Calculated properties

crystal & symmetry & system & functional & result & measured \\
\hline
Al2CuAu4Mg & R-3m & neutral V_Mg, supercell size: 32 atoms & DFT (PBEsol) & electronic density of states near the Fermi level (within about 0.4 eV) 0.295 states/eV per atom & - \\
Mg5Si3 & I4/mcm & Pb_Si (5-fold site), Pb doping level: 8.33% & r2SCAN meta-GGA & electronic density of states near the Fermi level (within about 0.4 eV) 0.315 states/eV per atom & - \\
WMoTa2S3Se5 & Cm & - & mTASK & electronic density of states near the Fermi level (within about 0.4 eV) 0.295 states/eV per atom & - \\
NiLa2O4 & Cmce & - & MS0 & electronic density of states near the Fermi level (within about 0.4 eV) 0.162 states/eV per atom; spin polarisation in the vicinity of the Fermi level -54.99 %; maximum local spin moment 1.664 Bohr magnetons & ordered moment = 1.7 μB (for Ni, roughly, by neutron diffraction) \\
Zn2AgSr3Ba3 & P31m & In_Zn, site fraction 1/6 & AM05 & electronic density of states near the Fermi level (within about 0.4 eV) 1.084 states/eV per atom & - \\
Co3RuSi8 & Fmmm & Au_Co (site 2 of 2), site fraction 1/6 & DFT-LDA & electronic density of states near the Fermi level (within about 0.4 eV) 0.357 states/eV per atom & - \\
IrTiGe & P-6m2 & - & mBEEF & electronic density of states near the Fermi level (within about 0.4 eV) 0.614 states/eV per atom & - \\
Ru4OsCrV6 & Immm & - & r2SCAN+rVV10 & electronic density of states near the Fermi level (within about 0.4 eV) 1.067 states/eV per atom; excess enthalpy over a mechanical mixture of Immm V6CrRu5 and Immm V6CrOs5 -3.910 meV per atom & - \\
Ga2Ti5N3 & R-3m & Sn_Ti (site 3 of 3), Sn doping level: 5% & HSE06 hybrid DFT & electronic density of states near the Fermi level (within about 0.4 eV) 0.310 states/eV per atom & - \\
Ge3C2 & I-4m2 & In_Ge (site 1 of 4), In doping level: 8.33% & r2SCAN meta-GGA & electronic density of states near the Fermi level (within about 0.4 eV) 0.081 states/eV per atom & - \\
CsCl-type InPd & - & Fe_Pd, Fe doping level: 25% & r2SCAN meta-GGA & electronic density of states near the Fermi level (within about 0.4 eV) 0.357 states/eV per atom; spin polarisation in the vicinity of the Fermi level -13.53 %; total magnetic moment per cell 2.071 Bohr magnetons; maximum local spin moment 2.610 Bohr magnetons & - \\
Sc4Ge2Sb & I-42d & - & HSE06 hybrid DFT & electronic density of states near the Fermi level (within about 0.4 eV) 0.651 states/eV per atom & - \\
1T-titanium diselenide & - & Hf_Ti, Hf doping level: 11.1% & r2SCAN meta-GGA & electronic density of states near the Fermi level (within about 0.4 eV) 0.278 states/eV per atom & - \\
InNi2Sc & Fm-3m & - & r2SCAN meta-GGA & electronic density of states near the Fermi level (within about 0.4 eV) 0.650 states/eV per atom & - \\
Cs2RbTiF6 & I4/m & S substituting for F (6-fold site), 1 in 18 & DFT (PBEsol) & electronic density of states near the Fermi level (within about 0.4 eV) 0.460 states/eV per atom; spin polarisation in the vicinity of the Fermi level 73.83 %; total magnetic moment per cell 2 Bohr magnetons; maximum local spin moment 0.660 Bohr magnetons & - \\
MoWTa2Se8 & P-6m2 & - & DFT (PBEsol) & electronic density of states near the Fermi level (within about 0.4 eV) 0.374 states/eV per atom & - \\
CrMoC2 & P-3m1 & Cr-site vanadium (site 1 of 2), site fraction 1/8 & DFT (PBEsol) & electronic density of states near the Fermi level (within about 0.4 eV) 0.491 states/eV per atom & - \\
SnSi6C2Ge5 & P1 & P substituting for Ge (site 1 of 5), 1 in 10 & GFN1-xTB (tight binding) & electronic density of states near the Fermi level (within about 0.4 eV) 0.132 states/eV per atom & - \\
SnAg2Au & P4/mmm & neutral Ag_Au, supercell size: 32 atoms & mBEEF & electronic density of states near the Fermi level (within about 0.4 eV) 0.292 states/eV per atom & - \\
AgLaMgSi2 & I-4m2 & - & HSEsol & electronic density of states near the Fermi level (within about 0.4 eV) 0.326 states/eV per atom & - \\
GaZn3Ca2Ge4 & P-4m2 & neutral Zn_Ge (site 3 of 3), supercell size: 30 atoms & DFT (PBEsol) & electronic density of states near the Fermi level (within about 0.4 eV) 0.281 states/eV per atom & - \\
V2HfP & Cmcm & neutral v_P, supercell size: 24 atoms & MS-B86bl & electronic density of states near the Fermi level (within about 0.4 eV) 0.711 states/eV per atom & - \\
Hf2Ge & I4/mcm & As_Ge, site fraction 1/8 & r2SCAN+rVV10 & electronic density of states near the Fermi level (within about 0.4 eV) 0.372 states/eV per atom & - \\
A15 RhCr3 & - & - & vdW-DF3-opt2 & electronic density of states near the Fermi level (within about 0.4 eV) 1.438 states/eV per atom & - \\